Computed values

| formula | space group | system | theory | result | lab value |
|---|---|---|---|---|---|
| zirconium titanium platinum silicide (ZrTiPt₂Si₂) | P4̄m2, tetragonal | biaxial ε∥ = -3%, (001) plane | sX-LDA | mean atomic volume 16.8 A^3/atom | - |
| GePb₂C₂Sn | I4̄m2, tetragonal | - | DFT-r2SCAN | mean atomic volume 22.0 A^3/atom | - |
| ilmenite-type magnesium metagermanate | R3̄, rhombohedral | - | PET-OMAD-S (machine-learned potential) | mean atomic volume 9.8 A^3/atom | volume 9.67 Å³/atom (diffraction) |
| ordered Ga₀.₂₅Al₀.₇₅Sb | Pmm2, orthorhombic | - | DFT (LDA) | E_form -0.18 eV per atom | - |
| Sn6O | P-31m | - | LDA (VWN) | density of electronic states g(E) within roughly 0.2 eV on either side of the Fermi level 0.576 states/eV per atom | - |
| yttrium scandium indium nitride (Y₂ScInN₄) | I4/mmm, tetragonal | under 3 GPa pressure | PBEsol on HSE06 bands with spin–orbit coupling | μn (directional avg., T = 300 K) 513.1 cm² V⁻¹ s⁻¹; μe,ab (300 K) 427.8 cm² V⁻¹ s⁻¹; μn (∥ c, T = 300 K) 683.6 cm² V⁻¹ s⁻¹; directionally averaged hole mobility at 300 K 91.78 cm² V⁻¹ s⁻¹; μh in the basal plane at 300 K 128.1 cm² V⁻¹ s⁻¹; μh,c (300 K) 19.14 cm² V⁻¹ s⁻¹ | - |
| sodium lithium antimonide (Na₂LiSb) | P6₃/mmc, hexagonal | - | HSEsol | calculated Eg^dir 1.273 eV | - |
| Ba₅Ca intermetallic | P4/mmm, tetragonal | - | DFT-PBEsol | mean atomic volume 55.2 A^3/atom | - |
| RbK₂H₂F | I4/mmm, tetragonal | biaxial ε∥ = -0.75%, (001) plane | DFT-r2SCAN | mean atomic volume 22.1 A^3/atom | - |
| RhPt₅ intermetallic | C2/m, monoclinic | - | r²SCAN+SOC | density of electronic states g(E) within roughly 0.2 eV on either side of the Fermi level 1.631 states/eV per atom | - |
| strontium vanadium zinc fluoride (SrVZnF₆) | P312, trigonal | - | r²SCAN+D3(BJ) | E_form -3.26 eV per atom | - |
| Zr₆AuGa intermetallic | Pm3̄, cubic | - | SevenNet-l3i5 (machine-learned potential) | Voigt–Reuss–Hill shear modulus 28.94 GPa; VRH-averaged elastic modulus E 79.25 GPa; C11 158.3 GPa; C12 72.30 GPa; C44 22.10 GPa; Hill-averaged Poisson ratio 0.369 | - |